DFT results

hybrid DFT (HSE06) predicts that Ti6PdPt [Pm-3] has a formation energy from the elements of -0.54 eV/atom.
DFT-PBEsol predicts that tetragonal Ni3Pd2PtCo4 [P4mm, no. 99] has a formation energy from the elements of 0.06 eV/atom.
hybrid DFT (HSE06) predicts that cubic PbHfO3 [Pm-3m] (remark: doubtful: it includes the strain energy of another functional's geometry) has a formation energy from the elements of -2.63 eV/atom.
MACE-MPA-0 (machine-learned potential) gives ZrTiO4 [C2/m] a formation energy from the elements of -3.33 eV/atom. As measured, ZrTiO4 (alloy, Pbcn) has a formation enthalpy of -2024 kJ/mol, or -3.497 eV/atom (298 K, oxide-melt solution calorimetry).
DFT-PBEsol gives orthorhombic GaCaNO [Pca21, no. 29] a formation energy from the elements of -1.67 eV/atom.
r2SCAN-L gives NiGe2 [I4/mmm] (remark: doubtful: it includes the strain energy of another functional's geometry) a formation energy from the elements of 0.28 eV/atom.
DFT (LDA) gives tetragonal Ga2AgPSe2 [I-4m2, no. 119] a formation energy from the elements of -0.37 eV/atom.
r2SCAN+rVV10 gives tetragonal SnRuLa [P4/nmm, no. 129] a formation energy from the elements of -0.60 eV/atom.